Calculated properties

Calculations on Mo2O6Ta (space group P4_2nm) with HSE06 hybrid DFT yield a calculated least direct gap of 1.25 eV, a density of 7.45 g/cm³ and an energy above competing phases of 18 meV/atom. With r2SCAN meta-GGA, we obtain for S4Sc2Zn thiospinel a calculated least direct gap of 0.94 eV. Experiment gives it a band gap of 2.07 eV (powder, diffuse reflectance). Calculations on As2CrMn2O2Sr2 (space group I4/mmm) with r2SCAN meta-GGA yield a largest atomic moment of 3.86 μB, a magnetisation of 0.00 T and a lead of parallel spins over the best other order of -366 meV per magnetic atom. Calculations on GeSeTe (space group P3m1) with r2SCAN+rVV10 yield a formation energy of -0.01 eV/atom. With r2SCAN meta-GGA, we obtain for SrLa4Ni2N5 (space group I4/mmm) (remark: the magnetic order is undecided) a largest atomic moment of 0.36 μB, a magnetisation of 0.06 T, a size of the spin polarisation at Fermi level of 94 % and a lead of parallel spins over the best other order of -1 meV per magnetic atom. With r2SCAN meta-GGA, we obtain for VRu2B (space group P-1) a density of 9.59 g/cm³, an energy above competing phases of 99 meV/atom, a cohesive energy of 6.22 eV/atom and a states at Fermi level of 0.59 per eV per atom. Calculations on BaBi3Fe5K2MnO15 (space group P-1) with r2SCAN meta-GGA yield a net magnetic moment of 0.00 μB/atom. Calculations on TiTa2W2B4C3 (space group P-6m2) with r2SCAN meta-GGA yield a bulk modulus of 329 GPa. With r2SCAN meta-GGA, we obtain for LiNbO3-type lithium metatantalate a formation energy of -2.95 eV/atom. Experiment gives it a formation enthalpy of -1416 kJ/mol (rhombohedral, powder, 298 K, oxide melt solution calorimetry with thermochemical cycle). With PBEsol+DMFT at 600 K with a fixed double counting, paramagnetic, we obtain for B2Co4H (space group I-42m) (double counting: fixed, kelvin: 600) a paramagnet's gap by DMFT of 0.0 eV, a mass enhancement by DMFT of 1.70, an electronic heat capacity coefficient γ by DMFT, per formula unit of 40.7 mJ/(mol K²), a paramagnet's largest lasting local moment along one axis by DMFT of 0.40 μB and a largest instantaneous local moment along one axis by DMFT of 1.47 μB. With PBEsol+DMFT at 600 K with a fixed double counting, paramagnetic, we obtain for Co3GaGe2Sc3 (space group P-62m) (double counting: fixed, kelvin: 600) a paramagnet's gap by DMFT of 0.0 eV, a mass enhancement by DMFT of 1.60, an electronic heat capacity coefficient γ by DMFT, per formula unit of 22.3 mJ/(mol K²), a paramagnet's largest lasting local moment along one axis by DMFT of 0.40 μB and a largest instantaneous local moment along one axis by DMFT of 1.51 μB. With r2SCAN+U, we obtain for FeO2Zn (space group Fdd2) a net magnetic moment of 0.00 μB/atom. Calculations on LiNpO6Th (space group Pbcn) with r2SCAN meta-GGA yield a calculated least direct gap of 1.30 eV. Calculations on BeF4Yb (space group Pnna) with HSE06 hybrid DFT yield a calculated band gap of 3.11 eV. With r2SCAN meta-GGA, we obtain for Ag2O5Si (space group P-1) a largest atomic moment of 0.56 μB, a magnetisation of 0.00 T, a size of the spin polarisation at Fermi level of 0.00 % and a lead of parallel spins over the best other order of -23 meV per magnetic atom. Calculations on CoF6Zn2 (space group Cmmm) with r2SCAN+U yield a net magnetic moment of 0.00 μB/atom.